Calculated properties

hexagonal Au₂Cu₃In (space group No. 187), in the Au₂Ag₃In lattice by DFT-r2SCAN (remark: doubtful: a control may not isolate what it is meant to, or may not be quite as described) => ρλ figure of merit for c-axis transport 15.27 10⁻¹⁶ Ω m²
monoclinic NiPtGeO₆ (space group No. 8) by rVV10 => compression modulus 80 GPa
tetragonal CrPd₄ (space group No. 87) by PBEsol+SOC (remark: not the ground state) => electronic density of states near the Fermi level (within about 0.2 eV) 1.350 states/eV per atom, largest single-site spin moment (m_max) 2.974 μ_B, largest single-atom μ_orb (magnitude) 0.040 μ_B
triclinic AlGa₃S₆ (space group No. 1) by PET-OMAD-S (machine-learned potential) => lowest Γ-point phonon frequency excluding acoustic modes (imaginary reported as negative) 71.03 cm^-1
rhombohedral NaCa₂AgBr₆ (space group No. 146) by DFT-r2SCAN => a-axis lattice constant 7.277 Å, c 19.89 Å, D_calc 3.770 g/cc, mean nearest-neighbour (NN) spacing 2.862 Å, mean Ca–neighbor distance (6 nearest neighbors) 2.904 Å
rhombohedral potassium hexafluoroosmate(V) (space group No. 166) by HSE12 => average volume per atom 16.2 A^3/atom; vs measured: KOsF6 (R-3): volume = 15.14 Å³/atom (diffraction)
rhombohedral LaYCu₂O₆ (space group No. 155) by r²SCAN+D3(BJ) => enthalpy of formation -2.26 eV/atom
rhombohedral AgIrS₂ (space group No. 166) by MACE-MPA-0+D3(BJ) (machine-learned potential) => enthalpy of formation -0.22 eV/atom
SrMgPt2Sn (space group I-4m2) by DFT-r2SCAN => room-temperature resistivity 14.4 uOhm cm
tetragonal Al₅P₄As (space group No. 119), under 2 GPa by revTPSS => average volume per atom 20.6 A^3/atom
cubic calcium hexafluorotitanate (space group No. 225) by DFT-PBEsol => Hill-averaged shear modulus GH 25.32 GPa, isotropic Young's modulus in the Voigt–Reuss–Hill (VRH) scheme 67.01 GPa, C11 164.5 GPa, C12 12.47 GPa, C44 9.46 GPa
tetragonal CdHgZn₂Te₄ (space group No. 111) by DFT-HSE06 => D_calc 6.180 g/cc, mean nearest-neighbour (NN) spacing 2.717 Å, a-axis lattice constant 6.335 Å, c 6.388 Å, mean Te–neighbor distance (4 nearest neighbors) 2.753 Å
orthorhombic NiCuAl (space group No. 63), (010) plane strained biaxially by +2.4% by vdW-DF3-opt1 => electronic density of states near the Fermi level (within about 0.2 eV) 0.309 states/eV per atom, strain-induced change in total energy 9.909 meV atom⁻¹, avg. in-plane stress (+ = tension) 5.780 GPa
rhombohedral Ba₂AuAs (space group No. 166) by PET-OMAD-S (machine-learned potential) (remark: without LO-TO splitting) => top zone-centre optical mode 128 cm^-1
monoclinic CaH₄Se₂Br₂ (space group No. 12) by MACE-MPA-0+D3(BJ) (machine-learned potential) => average volume per atom 22.0 A^3/atom
orthorhombic Mo₂PtB₂ (space group No. 71) by r²SCAN+SOC => electronic density of states near the Fermi level (within about 0.2 eV) 0.411 states/eV per atom